First-principles data

orthorhombic indium oxide fluoride in #70 / DFT-PBE / volume per atom: 13 Å^3/atom [measured: volume 12.48 Å³/atom (diffraction)]
rhombohedral CaPbF4 in #166 / GW (G0W0 from PBE) / theoretical minimum direct energy gap: 7.365 eV
cubic CaZrO3 in Pm-3m / DFT-r2SCAN / cell parameter a: 4.115 Å / calculated density: 4.274 g/cm³ / ⟨d_NN⟩: 2.228 Å [measured: a = 4.02 Å (diffraction); CaZrO3 (perovskite type, Pnma): density 4.621 g/cm³ (X-ray cell volume)]
monoclinic HfPtS4 in #10 / DFT-r2SCAN / hole effective mass m_h* harmonically averaged over directions: 0.601 m₀
tetragonal W2Nb in #139, with the lattice vectors of W2Mo / rSCAN / electronic density of states near the Fermi level (within about 0.2 eV): 0.359 states/eV per atom / ⟨v_F⟩: 9.002 10⁵ m/s
rhombohedral PbCdSeTe in #160, under uniaxial strain of +1.6% in the [0001] direction, other dimensions fixed / revTPSS / strain energy: 1.486 meV/atom / axial stress under uniaxial loading (tensile positive): 1.117 GPa
1T-tantalum(IV) selenide in #164, (0001) in-plane biaxial strain of -2% / optB88-vdW / volume per atom: 22 Å^3/atom [measured: unstrained TaSe2 (P63/mmc): volume 21.58 Å³/atom (diffraction)]
tetragonal PbSn4S5 in #139, (001) in-plane biaxial strain of -1.5% / DFT-PBEsol / strain perpendicular to the (001) plane: 0.307 %
ScAlO3 perovskite in Pnma / DFT-PBEsol / cell parameter a: 5.226 Å / cell length b: 7.210 Å / lattice parameter c: 4.925 Å / calculated density: 4.293 g/cm³ / ⟨d_NN⟩: 1.926 Å / shortest O–X distance (X in the first shell): 1.885 Å [measured: a = 5.232, b = 7.204, c = 4.937 Å (diffraction, on the paper's own axes), density 4.28 g/cm³ (perovskite)]
Cs3ZnCl5 in I4/mcm, +1.5% uniaxial strain along [110] / DFT-PBE / theoretical minimum direct energy gap: 4.471 eV
wurtzite MgO in P63mc / SevenNet-0 (machine-learned potential) / compression modulus: 109 GPa [measured: MgO (magnesiowustite): bulk modulus 160 GPa (isothermal)]
monoclinic MgZn6O7 in #12, +2.4% [010] uniaxial strain / MACE-MPA-0+D3(BJ) (machine-learned potential) / volume per atom: 10 Å^3/atom